NbZrPb₂O₆ (P4mm) | LDA | calculated band-gap energy: 0.00 eV
ThAs2 (P4/nmm) | LDA (remark: doubtful: it includes the strain energy of another functional's geometry) | ΔHf: -1.06 eV/atom
ordered Si₀.₅Sn₀.₅ (P3̄m1) | PET-MAD-S 1.6 (machine-learned potential) | lowest zone-center optical phonon frequency (negative if imaginary): 55.31 cm^-1
ZnV₃O₆ (Cmmm) | r2SCAN | net spin moment: 0.42 Bohr magnetons per atom
CaTaNb2O6 (Amm2) | r2SCAN (remark: doubtful) | DOS within ~0.2 eV of EF: 0.248 states/eV per atom
Sn₃Si₃C₂Ge₄ (Pmm2), -2% biaxial strain in the (100) plane | r2SCAN | largest Ge–ligand distance in the first coordination shell: 2.554 angstrom | (100) out-of-plane strain: 1.815 %
ordered Mg₀.₇₅Zn₀.₂₅O (Cmmm), +2.4% biaxial strain in the (001) plane | PBE | lowest zone-center optical phonon frequency (negative if imaginary): 132.2 cm^-1 | average high-frequency dielectric constant: 3.759
HfSiO4 (C2/m) | r2SCAN (remark: doubtful: it includes the strain energy of another functional's geometry) | ΔHf: -3.24 eV/atom; vs observed: HfSiO4 (I41/amd): formation enthalpy = -2050 kJ/mol, or -3.542 eV/atom (powder, 298 K, drop solution calorimetry)